Computed values

| Crystal | Symmetry | Case | Method | Remark | Average volume per atom [Å³ per atom] | experiment |
|---|---|---|---|---|---|---|
| Mn3Ta2Si | R-3m | - | r2SCAN+rVV10 | - | 13.3 | - |
| ordered Rb0.5Li0.5Br | Immm | uniaxial strain ∥ [100]: -0.75% | vdW-DF2 | - | 32.8 | unstrained Rb0.5Li0.5Br (Cmcm): volume 31.56 Å³/atom (diffraction) |
| YLuZr | P3m1 | - | SevenNet-l3i5 (machine-learned potential) | - | 27.9 | - |
| ReK2RbO4 | I-4 | -1.6% biaxial strain parallel to (001) | HSE06 hybrid DFT | - | 19.8 | - |
| wolframite-type TaGaO4 | P2/c | uniaxial strain ∥ [100]: -1% | MACE-MPA-0 (machine-learned potential) | - | 11.0 | - |
| Pt3PdBa4Te4 | C2 | - | SevenNet-l3i5 (machine-learned potential) | - | 30.2 | - |
| 2H-MoTe2 | P63/mmc | uniaxial strain ∥ [1-100]: -1.5% | r2SCAN+rVV10 | - | 25.5 | unstrained MoTe2 (P63/mmc): volume 24.96 Å³/atom (diffraction) |
| K2Mg2SbP | P4mm | 1 + 1 superlattice | r2SCAN+rVV10 | - | 28.0 | - |
| SnScZn2 | P4/mmm | - | DFT (PBEsol) | - | 17.8 | - |
| HgTe | F-43m | +0.5% biaxial strain parallel to (110) | vdW-DF3-opt2 | - | 36.1 | unstrained HgTe (F-43m): volume 33.50 Å³/atom (diffraction) |
| Ga2Zn3Se6 | R3 | uniaxial strain ∥ [0001]: -1% | DFT-LDA | - | 22.3 | - |
| Sr2CAs2ClBr | Cm | uniaxial strain ∥ [010]: -1% | r2SCAN meta-GGA | - | 29.6 | - |
| W4TaMo | Cmmm | - | LAK | - | 16.6 | - |
| Ti5NbC3N3 | P3m1 | - | r2SCAN meta-GGA | - | 10.0 | - |
| Cu2AgSbTe4 | I-42m | under 4 GPa pressure | HSE06 hybrid DFT | - | 27.7 | - |
| SnZnNiCo | F-43m | - | HSE12s | doubtful | 14.3 | - |
| Ir2HfMg | Fm-3m | - | r2SCAN+rVV10 | - | 15.8 | - |
| Rb3TeF | Pm-3m | +1% biaxial strain parallel to (001) | PET-OMAD-S (machine-learned potential) | - | 33.3 | - |
| Ru3Zn | P-6m2 | - | MACE-MPA-0 (machine-learned potential) | - | 13.9 | - |
| Ta3NbSb4O4 | P1 | - | MACE-MPA-0 (machine-learned potential) | - | 18.3 | - |
| solid hydrogen peroxide (HO) | - | under 4 GPa pressure | MACE-MPA-0+D3(BJ) (machine-learned potential) | - | 7.4 | HO (P41212) at ambient pressure: volume 8.24 Å³/atom (diffraction) |
| Hg2CdTe3 | Cmc21 | - | Stillinger-Weber (force field) | - | 33.8 | - |
| Hg2AgBSe4 | I-4 | -0.8% biaxial strain parallel to (001) | r2SCAN meta-GGA | - | 24.0 | - |
| SnHgK2Se4 | I-42m | under 2 GPa pressure | PET-OMAD-S (machine-learned potential) | - | 25.6 | SnHgK2Se4 (I-42m) at ambient pressure: volume 28.27 Å³/atom (diffraction) |
| Fe2Ge | P63/mmc | - | DFT (PBEsol) | - | 11.6 | - |
| RbAlIn2I6 | R3 | - | PET-MAD-S 1.6 (machine-learned potential) | - | 44.2 | - |
| Sb2ZrO5 | Cmc21 | - | DFT (PBEsol) | - | 14.4 | - |
| ordered In0.5Al0.5Pb | P4/mmm | - | rev-vdW-DF2 | - | 27.2 | - |
| In2Si2S3O3 | P1 | +1% uniaxial strain along [001] | r2SCAN meta-GGA | - | 17.3 | - |
| δ-HfN | - | - | DFT (PBEsol) | - | 11.4 | volume 11.53 Å³/atom (diffraction) |
| ordered Si0.5Ge0.125Sn0.375 | P2 | uniaxial strain ∥ [001]: +2.4% | GFN1-xTB (tight binding) | - | 24.9 | - |
| ZnPtSc | I4mm | - | TM | - | 16.3 | - |